First-principles data

CoP (P63/mmc) by r²SCAN → cell volume per atom 12 Å³ per atom [measured: CoP (Pnma): volume 11.66 Å³/atom (diffraction)]
cubic lead titanate (No. 221), starting from the Pm-3m structure by GW (G0W0@PBE) → calculated lowest direct bandgap 2.842 eV
cubic barium chloride, +1.5% [001] uniaxial strain by PBE+D3(BJ) → calculated band gap Eg 5.7 eV
trigonal CoRu5 (No. 164) by WC → magnetic moment per atom 0.2 μB per atom